DFT results

Compound & Symmetry & Method & Result & observed \\
\hline
Ta5N6 & No. 193 & DFT-r2SCAN & cell volume per atom 11.0 Å^3/atom & volume = 10.92 Å³/atom (diffraction) \\
orthorhombic aluminum molybdate & - & r²SCAN+U & computed bandgap energy 4.25 eV & - \\
PtRhTe3 & No. 166 & r²SCAN+rVV10 & net magnetization 0.00 μB per atom & - \\
MnFeCo6 & No. 38 & DFT-r2SCAN & width of the hyperbolic energy window 0.00 eV; chroma 1; lightness index L* 79; a* (+ red, − green) 1; color coordinate b* -1; smallest principal plasma frequency ħω_p 6.43 eV & - \\